Calculated properties

1. TiWO5 [Pmc21, orthorhombic], -0.75% [100] uniaxial strain: GGA-PBEsol atomic volume 15.8 A^3/atom
2. Sc3InO [Pm-3m, cubic]: MACE-MPA-0 (machine-learned potential) atomic volume 18.0 A^3/atom
3. InAlS3 [P63/mmc, hexagonal], +2% (10-10) biaxial strain: GGA-PBEsol atomic volume 20.8 A^3/atom
4. MgHfRh4Zn2 [P4/mmm, tetragonal], P4/mmm ordering, 33% unlike pairs: MACE-MPA-0 (machine-learned potential) atomic volume 14.9 A^3/atom
5. Hf4Pt4AlInSb2 [I-4]: r²SCAN atomic volume 20.8 A^3/atom
6. Rh4Co5 [I4/mmm]: GGA-PBEsol atomic volume 11.9 A^3/atom
7. D023 Pd3In, +0.5% (001) biaxial strain: PET-OMat-S (machine-learned potential) atomic volume 16.5 A^3/atom
8. ferruccite (sodium borofluoride) [Cmcm, orthorhombic]: r²SCAN atomic volume 11.4 A^3/atom [lab value: volume = 12.11 Å³/atom (diffraction)]